Simulation summary

| formula | symmetry | case | lab value | theory | remark | result |
|---|---|---|---|---|---|---|
| InBa$_2$SbSe$_5$ | Cmc2$_1$ | cell and ions relaxed in r2SCAN+rVV10 | - | HISS | - | calculated minimum direct band gap 2.32 eV |
| spinel Sc$_2$ZnS$_4$ | - | - | - | DFT (PBEsol) | - | mean atomic volume 20.1 Å^3/atom |
| niobium pentafluoride | C2/m | - | formation enthalpy -1813 kJ/mol (monoclinic, 298 K) | rev-vdW-DF2 | - | E$_f$ -3.18 eV/atom |
| antiferroelectric potassium cyanide | - | - | - | HSE06+D3 | - | calculated band gap E$_g$ 6.83 eV |
| potassium thioantimonate | Cmc2$_1$ | - | highest zone-centre phonon 390 cm⁻¹ (powder, Raman) | r2SCAN0 | without LO-TO splitting | highest phonon wavenumber at q = 0 (without LO–TO splitting) 397 cm^-1 |
| Fe2As | P4/nmm | - | - | r2SCAN+rVV10 | in its own antiferromagnetic order | magnetic moment 0.00 Bohr magnetons per atom |
| α-potassium bifluoride | - | - | volume 13.68 Å³/atom (diffraction) | MACE-MPA-0 (a learned potential that was trained on PBE), at its own relaxed structure and not DFT's | - | mean atomic volume 14.4 Å^3/atom |
| Li2CdGeS4 | Pmn21 | on the r2SCAN structure | band gap 3.1 eV | HISS | - | calculated minimum direct band gap 3.98 eV |
| osmium diantimonide | Pnnm | - | a = 5.912, c = 3.196 Å (on the paper's own axes) | SCAN | - | length of lattice vector a 5.925 Å; lattice parameter b 6.682 Å; c 3.233 Å |
| Heusler GaVMn$_2$ | Fm$\bar{3}$m | - | volume 14.15 Å³/atom (diffraction) | revTPSS | - | mean atomic volume 11.9 Å^3/atom |
| SnSr$_2$S$_3$F$_2$ | Pnma | at the r2SCAN geometry | - | HSE06 hybrid DFT | - | calculated minimum direct band gap 3.21 eV |
| defect stannite In$_2$HgTe$_4$ | - | - | bulk modulus 29.9 GPa (defect stannite, single crystal, 77 K or room temperature, ultrasonic pulse superposition) | PBEsol, Reuss's bound at 300 K, on the crystal relaxed again in that | - | bulk elastic modulus 26 GPa |
| rocksalt lithium bromide | Fm$\bar{3}$m | - | a = 5.5 Å (rock-salt, powder X-ray diffraction) | optB86b-vdW | - | length of lattice vector a 5.453 Å |
| cerium(III) oxide | P$\bar{3}$m1 | - | - | vdW-DF2 | in its own antiferromagnetic order | magnetic moment 0.00 Bohr magnetons per atom |
| ZB indium arsenide | - | - | a = 6.058 Å (298 K) | optB88-vdW | - | length of lattice vector a 6.168 Å |
| beryllium hexaaluminate | P2$_1$/c | - | BeAl6O10 (phase not stated): formation enthalpy -1344.9 kcal/mol (298 K) | RPBE | - | E$_f$ -2.77 eV/atom |
| monoclinic WO3 | P21/c | - | a = 7.297, b = 7.528, c = 7.68 Å (monoclinic, powder, P21/n setting, XRD Rietveld refinement, on the paper's own axes) | SCAN | - | length of lattice vector a 7.268 Å; lattice parameter b 7.532 Å; c 10.524 Å; ∠(a, c) 132.89 ° |
| c-zirconia | - | - | volume 11.34 Å³/atom (diffraction) | revTPSS | - | mean atomic volume 11.0 Å^3/atom |
| Os$_2$RbO$_6$ β-pyrochlore | - | - | - | DFT (PBE) | - | magnetic moment 0.00 Bohr magnetons per atom |
| Ag2In2GeSe6 | Cc | - | - | revTPSS | - | E$_f$ -0.33 eV/atom |
| pentaniobium trisilicide | I4/mcm | - | a = 6.57, c = 11.881 Å (tetragonal) | vdW-DF3-opt2 | - | length of lattice vector a 6.577 Å; c 11.864 Å |
| η-Sn$_4$Au | Ccce | - | a = 6.516 Å (298 K, Bond X-ray diffractometry, on the paper's own axes) | AM05 | - | length of lattice vector a 6.535 Å; lattice parameter b 11.674 Å; c 6.517 Å |
| CoCO3 | R-3c | - | bulk modulus 125 GPa | r2SCAN meta-GGA | - | bulk elastic modulus 136 GPa |
| InMnCu$_2$ | Fm$\bar{3}$m | - | a = 6.187 Å (Cu2MnAl type) | rev-vdW-DF2 | - | length of lattice vector a 6.157 Å |
| GaMnFe$_2$ | Fm$\bar{3}$m | - | - | r2SCAN+D4 | in its own antiferromagnetic order | magnetic moment 0.00 Bohr magnetons per atom |
| rutile iron(II) fluoride | - | - | - | PBE0 | - | calculated band gap E$_g$ 4.37 eV |
| tarapacaite (potassium chromate) | - | - | formation enthalpy -1403.7 kJ/mol (298 K) | DFT (PBEsol) | - | E$_f$ -2.06 eV/atom |
| rhodium silicide | P2$_1$/c | - | RhSi (P213): formation enthalpy -122.17 kJ/mol | rVV10 | - | E$_f$ -0.66 eV/atom |
| zincochromite (zinc chromite) | - | - | - | r2SCAN0 | - | isotropic shear modulus 89.3 GPa; orientation-averaged Young's modulus 235 GPa; ν$_{iso}$ 0.317; single-crystal elastic constant C11 305 GPa; single-crystal elastic constant C12 169 GPa; single-crystal elastic constant C13 169 GPa |
| ZrCuRbSe$_3$ | Cmcm | - | a = 3.895 Å (single crystal, 293 K, single-crystal X-ray diffraction, on the paper's own axes) | revPBE | - | length of lattice vector a 3.965 Å; lattice parameter b 15.974 Å; c 10.337 Å |
| perovskite potassium copper fluoride | I4/mcm | - | - | r2SCAN, harmonic | without LO-TO splitting | highest phonon wavenumber at q = 0 (without LO–TO splitting) 496 cm^-1 |
| titanite-type CaSi$_2$O$_5$ | C2/c | - | CaSi2O5 (P-1): formation enthalpy -2483 kJ/mol (by high-temperature oxide melt calorimetry) | vdW-DF3-opt2 | - | E$_f$ -3.06 eV/atom |